RhNi3Pt (Cm, no. 8) / MACE-MPA-0 (machine-learned potential) / Hill-averaged shear modulus GH: 88.56 GPa / modulus of elasticity (Hill average): 234.0 GPa / max. Γ phonon freq. (computed cell): 213.7 1/cm / enthalpy of mixing ΔH_mix from the I4/m end members RhNi4 and RhPt4: -31.02 meV atom⁻¹ / isotropic Poisson ratio (VRH): 0.321 / longitudinal sound speed in the polycrystalline material: 5.214 km s⁻¹
(001)-oriented ordered Zr0.5Ti0.5N surface (I41/amd, no. 141), thickness t = 8.8 Å / HSE06 hybrid DFT / electron work function: 2.07 eV
(010)-oriented AgCuO2 surface (P21/c, no. 14), thickness t = 8.2 Å / r2SCAN+D4+SOC (remark: doubtful: it includes the strain energy of another functional's geometry) / E_surf: 1.49 J m-2
Nb4AuZnC2 (P-6m2, no. 187), neutral Zn monovacancy, 32-atom supercell, elemental reference states / DFT (PBEsol) / defect formation enthalpy ΔHf: 2.48 eV
mcbirneyite (Cu3V2O8), substitutional Cr on the Cu site (4-fold site), sublattice concentration 1/6 / HISS / calculated energy gap between occupied and unoccupied states: 3.115 eV / M_tot per cell: 9 Bohr magnetons / largest local spin magnetic moment μ_spin: 3.271 Bohr magnetons
MnV2Co6Ge3 (Immm, no. 71) / DFT (PBEsol) / formation enthalpy: -0.28 eV atom⁻¹
ordered GeS0.25Se0.75 (Pm, no. 6), substitutional I on the S site (site 1 of 2), sublattice concentration 1/4 / HSE06 hybrid DFT / calculated largest gap near EF: 1.068 eV / calculated energy gap between occupied and unoccupied states: 0.000 eV; vs observed: GeS0.25Se0.75 (alloy, Pnma): band gap = 1.27 eV (nanostructure, diffuse reflectance)
TaV3Mo4 (Pmmm, no. 47), substitutional Ti on the vanadium site (site 1 of 2), sublattice concentration 1/12 / HSE06 hybrid DFT / density of states within about 0.4 eV of the Fermi energy: 0.718 states/eV per atom
Pt2Al3 (P-3m1), Ta substituting for Pt, 1 in 18 / HSE06 hybrid DFT / density of states within about 0.4 eV of the Fermi energy: 0.214 states/eV per atom
ordered Zr0.75Ti0.25N (I4/mmm, no. 139), neutral interstitial H, 32-atom supercell, elemental reference states / r2SCAN+SOC (remark: doubtful: it includes the strain energy of another functional's geometry) / defect formation enthalpy ΔHf: 1.61 eV
Sc3Fe8Ga (R3m, no. 160) / DFT (PBEsol) / C13: 102.4 GPa / C33: 286.3 GPa / C44: 70.26 GPa / largest local spin magnetic moment μ_spin: 1.745 Bohr magnetons / isotropic Poisson ratio (VRH): 0.297
CdHg3Mg2O6 (P1, no. 1) / r2SCAN meta-GGA (remark: doubtful: the gap is so narrow that the bands may be inverted) / effective mass of electrons: 0.11 m0